Calculated properties

Task: estimate the r2SCAN result for Li2NiCu2Zn (space group C2/m, no. 12).
Answer: formation energy -0.09 eV per atom

Task: estimate the r²SCAN+rVV10 result for TaCl (space group P63/m, no. 176).
Answer: density 7.86 g/cm³, energy above competing phases 576 meV/atom, cohesive energy 5.36 eV/atom and states at Fermi level 0.16 per eV per atom

Q: What does r2SCAN give for face-centered cubic Ni (spin polarization neglected)?
A: The density is 9.38 g/cm³, the cohesive energy is 4.53 eV/atom and the states at Fermi level is 3.422 per eV per atom.
Experimentally, Ni (Fm-3m) has a cohesive energy of 4.44 eV per atom (0 K). Experimentally, Ni (fcc, Fm-3m) has a density of 8.9 g/cm³ (298 K).

Task: estimate the r2SCAN result for weberite-type Na2ZnAlF7.
Answer: magnetic moment 0.00 μB per atom

Q: What does r2SCAN give for RbVBr3 (space group P63/mmc, no. 194)?
A: The volume is 30.4 Å³ per atom.
Measurements on it find a volume of 29.85 Å³/atom (diffraction).

Task: estimate the r2SCAN result for Rb2O2 (space group I41/amd, no. 141).
Answer: magnetic moment 0.00 μB per atom

Q: What does r²SCAN+rVV10 give for Ba2Gd2Sn3Te8 (space group P2)?
A: The density is 5.99 g/cm³ and the cohesive energy is 4.04 eV/atom.

Task: estimate the r²SCAN+rVV10 result for Na2ThP2 (space group P-3m1).
Answer: magnetic moment 0.00 μB per atom

Task: estimate the r2SCAN result for Mn6GaAlC2 (space group P4/mmm).
Answer: formation energy -0.19 eV per atom

Task: estimate the PBEsol+U+V result for Li4IrO4 (space group Pmmm) (element: Ir).
Answer: mean U by linear response 4.53 eV, mean V to the ligands by linear response 1.21 eV and d share of the valence-band top by PBEsol+U+V 18 %

Q: What does r²SCAN+U give for Sr3Mn2O7 (space group I4/mmm)?
A: The largest atomic moment is 2.54 μB, the magnetisation is 0.00 T and the lead of parallel spins over the best other order is -60 meV per magnetic atom.

Task: estimate the r2SCAN result for V3AlC (space group Pm-3m, no. 221).
Answer: formation energy -0.35 eV per atom

Q: What does r²SCAN+U+rVV10 give for Zn2MnI6 (space group P2/c, no. 13)?
A: The formation energy is -0.70 eV per atom.

Task: estimate the r²SCAN+U result for Mn3Fe2O2F8 (space group Pnnm, no. 58).
Answer: formation energy -2.61 eV per atom

Q: What does PBE give for Cs2LiGdI6 (space group P63mc)?
A: The density is 4.35 g/cm³, the energy above competing phases is 4 meV/atom and the cohesive energy is 2.93 eV/atom.

Task: estimate the r2SCAN result for CeNiAs (space group P-6m2, no. 187).
Answer: computed band gap 0.00 eV

Q: What does HSE06 give for FeSc4Al3O12 (space group P-6m2, no. 187)?
A: The volume is 10.6 Å³ per atom.

Q: What does r2SCAN give for Ba2CeO4 (space group Imma, no. 74)?
A: The shear modulus is 22 GPa and the Young's modulus is 61 GPa.

Task: estimate the HSE06 result for LaHgF5 (space group P-6m2, no. 187).
Answer: computed band gap 3.97 eV

Q: What does r²SCAN+U give for KCoCl4 (space group F222, no. 22)?
A: The largest atomic moment is 2.86 μB, the magnetisation is 0.00 T and the lead of parallel spins over the best other order is -9 meV per magnetic atom.

Q: What does r2SCAN give for Bi4TeS2 (space group R3m)?
A: The magnetic moment is 0.00 μB per atom.

Task: estimate the HSE06 result for Lu3O4Cl (space group Cmcm, no. 63).
Answer: computed band gap 5.56 eV

Task: estimate the PBE result for Lu2O3 (space group R-3c, no. 167).
Answer: density 9.48 g/cm³, energy above competing phases 45 meV/atom and cohesive energy 7.02 eV/atom
In experiments on Lu2O3 (Ia-3), the density is 9.41 g/cm³.

Q: What does PBE give for K4Mn3F12 (space group Cmmm, no. 65)?
A: The magnetic moment is 0.00 μB per atom.

Task: estimate the r²SCAN+U result for Ca2CoFeO6 (space group P21/c).
Answer: lead of parallel spins over the best other order 16.6 meV per magnetic atom

Task: estimate the PBE result for Ta3Ni4Be2Si2 (space group Immm, no. 71).
Answer: bulk modulus 203 GPa

Q: What does PBEsol give for Ti6RhGe (space group F4132, no. 210)?
A: The formation energy is -0.49 eV per atom.

Task: estimate the r2SCAN result for Li3Sc2CuGa2 (space group I-42d, no. 122).
Answer: magnetic moment 0.00 μB per atom

Task: estimate the r2SCAN result for Ba3SrB8O16 (space group P2).
Answer: volume 13.6 Å³ per atom

Task: estimate the r2SCAN result for Pb4IF7 (space group Cmcm, no. 63).
Answer: formation energy -2.34 eV per atom

Q: What does r2SCAN give for cubic perovskite BaGeO3 (space group Pm-3m)?
A: The magnetic moment is 0.00 μB per atom.

Q: What does r²SCAN+rVV10 give for Na2CrCl4 (space group C2/m, no. 12)?
A: The magnetic moment is 0.00 μB per atom.